Simulation summary

## C$_2$TiW (space group No. 141), interstitial hydrogen (H$_{\mathrm{i}}$)
DFT-r2SCAN results
interstitial hydrogen binding energy: -1.77 eV
relaxation volume Ω$_{rel}$ of an interstitial hydrogen atom: 4.7 Å³

## GeTh (space group No. 194), (11-28)-oriented surface
DFT-r2SCAN results
work function: 3.10 eV

## Ag2ZnSnS4 (space group I-4), (211) surface
r2SCAN+rVV10 results
surface formation energy: 0.64 J m-2

## Gd$_{15}$O$_{40}$Si$_8$Ti (space group No. 1)
DFT-r2SCAN results
crystal density: 6.61 g/cm3
signed distance to the hull of all other phases (positive above): 13 meV atom⁻¹
cohesive energy (E$_{coh}$): 6.91 eV atom⁻¹

## Ag$_4$ScSn$_3$Te$_8$ (space group No. 166)
DFT-r2SCAN results
cell volume per atom: 27.5 Å3/atom

## Ag$_{36}$Li$_{12}$Po$_5$Te$_2$ (space group No. 147)
DFT-r2SCAN results
formation energy per atom: -0.33 eV atom⁻¹

## CuNbO3 (space group R3c)
r2SCANh results
computed smallest direct gap: 1.67 eV
crystal density: 6.15 g/cm3
experiment: CuNbO3 (C2/m): smallest direct gap 2.09 eV (powder, diffuse reflectance)

## CoY (space group No. 166), (0001)-oriented surface
DFT-r2SCAN results
surface formation energy: 0.72 J m-2